| Formula | Space group | Case | Theory | Remark | Result | measured |
|---|---|---|---|---|---|---|
| Cl6S3Se3 | P1, #1 | - | r²SCAN+D4 | - | calculated smallest direct band-gap energy Eg,dir 1.93 eV | - |
| Mn8Ni5Rh3 | Pm-3m, #221 | - | DFT-r2SCAN | - | magnetization M 2.32 Bohr magnetons per atom | - |
| 4H-tin diselenide | P63mc, #186 | - | optB86b-vdW | - | mass density 5.85 g/cm^3; E_compound − E_competing phases -19 meV per atom | SnSe2 (trigonal, P-3m1): density 6.01 g/cm³ |
| LiO8U3 | Amm2, #38 | - | DFT-r2SCAN | - | volume per atom 14.3 Å³/atom | - |
| Fe2O4Sr | Cm, #8 | - | DFT-r2SCAN | - | magnetization M 0.00 Bohr magnetons per atom | - |
| Ca4Mn | P-3m1 | - | DFT-r2SCAN | - | magnetization M 0.00 Bohr magnetons per atom | - |
| Ca2GeInPd4 | Pmn21, #31 | - | DFT-r2SCAN | - | heat of formation -0.72 eV atom⁻¹ | - |
| AsRu4Ti3 | P4/mmm, #123 | - | DFT-r2SCAN | - | rigidity modulus 105 GPa; Young's modulus 273 GPa | - |
| AlAsTe3 | P21/m, #11 | - | DFT-HSE06 | - | calculated band gap 1.00 eV | - |
| CeNiPd6 | Fm-3m, #225 | - | DFT-r2SCAN | - | volume per atom 15.8 Å³/atom | - |
| CsMg4Bi3 | P4/mmm | - | r²SCAN+rVV10 | - | incompressibility 24 GPa | - |
| FeHfO3 | Cmcm | - | r²SCAN+U | - | magnetization M 0.00 Bohr magnetons per atom | - |
| CrMg2O8P2 | P21/c, #14 | - | r²SCAN+U | - | volume per atom 13.1 Å³/atom | - |
| dimorphite (tetraarsenic trisulfide) | - | - | r²SCAN+D4 | - | volume per atom 26.9 Å³/atom | volume 26.08 Å³/atom (diffraction) |
| Fe4NiO12Ti3 | P1, #1 | - | r²SCAN+U | - | mass density 4.95 g/cm^3; E_compound − E_competing phases 25 meV per atom | - |
| Ba2N2Zn | I4/mmm, #139 | - | DFT-HSE06 | - | magnetization M 0.00 Bohr magnetons per atom | - |
| KRh2Te2 | I4/mmm, #139 | NM calculation | r²SCAN+rVV10 | - | incompressibility 49 GPa | - |
| Fe4Ge3Ni4O16 | Pm, #6 | - | DFT-r2SCAN | - | mass density 5.54 g/cm^3; E_compound − E_competing phases 55 meV per atom; E_coh per atom 5.05 eV atom⁻¹ | - |
| BaCa2O5Ti | I4/mcm, #140 | - | r²SCAN+U | - | mass density 4.38 g/cm^3; E_compound − E_competing phases 107 meV per atom | - |
| Sc4Be3Ge4 | R3m | - | DFT-r2SCAN | - | E_compound − E_competing phases 29 meV per atom; density of states at the Fermi level 0.35 per eV per atom | - |
| F6FeMg | P42nm, #102 | element: Li | DFT-r2SCAN | - | average lithium insertion voltage 6.19 V; Li insertion capacity 133 mAh/g | - |
| NPt3V5 | P63/mcm, #193 | - | DFT-r2SCAN | - | volume per atom 13.3 Å³/atom | - |
| zircon-type neodymium vanadate | - | - | DFT-HSE06 | 4f levels left out | calculated smallest direct band-gap energy Eg,dir 4.52 eV | optical gap 3.72 eV (zircon, single crystal, 298 K, UV-vis absorption) |
| Li2Se3Sn | Cc, #9 | - | DFT-r2SCAN | - | volume per atom 25.7 Å³/atom | volume 25.08 Å³/atom (173 K, diffraction) |